With PBE, we obtain for L12 Pt₃Fe (Pm3̄m, cubic) (remark: not the ground state) a magnetization M of 1.08 μ_B/atom. In experiments on Pt3Fe (disordered, Fm-3m), the saturation moment per atom is 1 μB (disordered by plastic deformation, 24.9 at.% Fe). With MACE-MPA-0 (machine-learned potential), we obtain for NiPbS₂ (P3̄m1, trigonal) (remark: doubtful: it relaxed to a cell whose proportions differ from the given one's by over 8%) a formation energy per atom of -0.25 eV/atom. Calculations on Pb₂ZrHfO₆ (P4mm, tetragonal) (+1% biaxial (001) strain at constant perpendicular cell length) with PBE yield an electron effective mass m* of 0.34 m_0. Calculations on MgCdZn₂S₄ (Amm2, orthorhombic) (biaxially strained by +2.4% in the (010) plane) with PBEsol yield a V/N of 22.0 Å³/atom. Calculations on Ni₄Cu₅Sn₃ (P3m1, trigonal) with PET-OMat-S (machine-learned potential) yield a C44 of 27.26 GPa. With PBE+D3(BJ), we obtain for gallium(II) sulfide (GaS) (R3̄m, rhombohedral) a lattice parameter a of 3.601 Å, a lattice parameter c of 23.07 Å, a ρ of 3.914 g/cm³, a mean nearest-neighbour distance of 2.345 Å and a smallest separation between any gallium atom and another atom of 2.345 Å. When GaS (R-3m) is measured, a = 3.605, c = 23.45 Å (3-layer polytype, powder X-ray diffraction). When GaS (hexagonal (lamellar), P63/mmc) is measured, the density is 3.86 g/cm³. Calculations on Li₈SiGeO₈ (Amm2, orthorhombic) ([010] axis strained uniaxially by -0.8%) with PBE yield an electron effective mass m* of 0.64 m_0. With PBEsol, we obtain for Zr₃Si₃N₈ (C2, monoclinic) (remark: doubtful) an orientationally averaged effective hole mass (harmonic average) of 1.440 m_0. With PBE, we obtain for Li₂ScTaS₄ (P2/m, monoclinic) ([010] axis strained uniaxially by -3%) a lattice parameter a of 6.175 Å, a lattice constant b of 3.390 Å, a lattice parameter c of 6.346 Å, a ρ of 4.601 g/cm³, a mean nearest-neighbour distance of 2.532 Å and a minimum first-shell distance around Li of 2.555 Å. With MACE-MPA-0 (machine-learned potential), we obtain for CdZn₂SeTe₂ (Cm, monoclinic) (in the CdZn₂STe₂ lattice) a lowest Γ-point phonon frequency excluding acoustic modes (imaginary reported as negative) of 40.40 1/cm. Calculations on La₂LuAlO₆ (C2/m, monoclinic) ([001] axis strained uniaxially by +0.8%) with r2SCAN yield a V/N of 12.8 Å³/atom. Calculations on Li₂CdPb (Fm3̄m, cubic) with PBE yield a V/N of 20.1 Å³/atom. Experiment gives Li2CdPb (Fm-3m) a volume of 18.71 Å³/atom (diffraction).